Calculated properties

TiWAl6 in C2/m, -1% uniaxial strain along [100] by EAM (force field) (remark: doubtful: it relaxed to a cell whose proportions differ from the given one's by over 8%) => volume 16.8 Å³/atom
CoNiV4Se8 in P-1 by DFT-PBEsol => volume 16.2 Å³/atom
SeO2 in Pmc21, +0.75% biaxial strain in the (100) plane by rev-vdW-DF2 (remark: doubtful: it relaxed to a cell whose proportions differ from the given one's by over 8%) => volume 14.4 Å³/atom; vs observed: unstrained SeO2 (P42/mbc): volume = 14.65 Å³/atom (173 K, diffraction)
MgTiO3 perovskite in Pnma by SG4 => volume 9.8 Å³/atom; vs observed: MgTiO3 (R-3): volume = 10.26 Å³/atom (diffraction)
VIr7 in P-6m2 by SevenNet-l3i5 (machine-learned potential) => volume 14.3 Å³/atom
Hf3ScGe4Sb4 in Amm2 by DFT-r2SCAN => volume 20.8 Å³/atom
YAg2Si2 in I4/mmm by BLYP => volume 20.0 Å³/atom
RuIr3O8 in Immm, -3% equibiaxial strain in (100) by DFT-r2SCAN => volume 10.2 Å³/atom
Pd5SnPb in P4/mmm by DFT-r2SCAN => volume 17.9 Å³/atom
Ti2Pd2GaSb in Pmm2 by DFT-r2SCAN => volume 18.6 Å³/atom
In2PAs in P4/mmm by PET-MAD-S 1.6 (machine-learned potential) => volume 21.9 Å³/atom
TiPd7 in Fm-3m, at 3 GPa by optPBE-vdW => volume 15.1 Å³/atom
Sn7Ge5 in Cm by PET-OMAD-S (machine-learned potential) => volume 23.4 Å³/atom
Ca2Cu2ZnO2S2 in I4/mmm by DFT-PBEsol => volume 14.2 Å³/atom
Zr4Cr2IrRh in P4/mmm by DFT-PBEsol => volume 16.8 Å³/atom
Al3B4P5As2 in Imm2, +0.75% biaxial strain in the (010) plane by DFT-r2SCAN => volume 15.9 Å³/atom
HfZr3S6Se2 in R-3m by WC => volume 23.2 Å³/atom
double perovskite Sr2AlTaO6 in Fm-3m, +1% biaxial strain in the (110) plane by DFT-PBEsol => volume 11.9 Å³/atom
W2Ir4CuNi in P4/nmm, +1.5% biaxial strain in the (001) plane by PET-OMAD-S (machine-learned potential) => volume 13.9 Å³/atom
HfPtO4 in Cmmm, starting from the P2/m structure by HSE06+D3 => volume 11.5 Å³/atom
CaVCrB6 in Imm2, -0.8% biaxial strain in the (001) plane by DFT-HSE06 => volume 9.2 Å³/atom
LiMgLa2Co2Si4 in C222 by DFT-PBEsol => volume 17.1 Å³/atom
HgGa2S2Se2 in P1 by DFT-r2SCAN => volume 24.6 Å³/atom
C6H5FN2 in P-1, at 6 GPa by r2SCAN+D3(BJ) => volume 7.9 Å³/atom
RbUO3Cl in P21/m, +1% axial strain in the [100] direction by r2SCAN+SOC => volume 21.3 Å³/atom; vs observed: unstrained RbUO3Cl (P21/m): volume = 20.88 Å³/atom (296 K, diffraction)
V2B in I4/mcm, 10 GPa by DFT-r2SCAN => volume 10.1 Å³/atom
In3N2Sb in P31m by DFT-PBEsol => volume 20.7 Å³/atom
Sr2FeMoO6 in P4/mmm, P4/mmm ordered phase, 33% dissimilar pairs by MACE-MPA-0 (machine-learned potential) => volume 13.0 Å³/atom; vs observed: Sr2FeMoO6 (I4/mmm): volume = 12.28 Å³/atom (diffraction)
Mg2Hg2STe3 in P3m1 by DFT-HSE06 => volume 32.0 Å³/atom
MgTe in R3m by DFT-r2SCAN => volume 33.8 Å³/atom; vs observed: MgTe (P63mc): volume = 33.00 Å³/atom (diffraction)
Co3Cu4 in R3m by DFT-r2SCAN => volume 11.2 Å³/atom
C4H8N2OS in P21/c, at 2 GPa by HSE06+D3(BJ) => volume 8.5 Å³/atom; vs observed: C4H8N2OS (P21/c) at ambient pressure: volume = 10.29 Å³/atom (298 K, diffraction)